ScNiGa2 (Cmcm): theory against experiment

Volume. Calculations give 15.67 Å³/atom with SevenNet-l3i5 (machine-learned potential), 15.29 Å³/atom with DFT (r2SCAN), 15.2 Å³/atom with HISS, 15.41 Å³/atom with hybrid DFT (HSE06), 15.73 Å³/atom with DFT-PBE, 15.14 Å³/atom with r2SCAN+rVV10, 15.04 Å³/atom with DFT-PBEsol and 15.73 Å³/atom with PET-OMat-S (machine-learned potential). In the lab it is 15.59 Å³/atom (diffraction).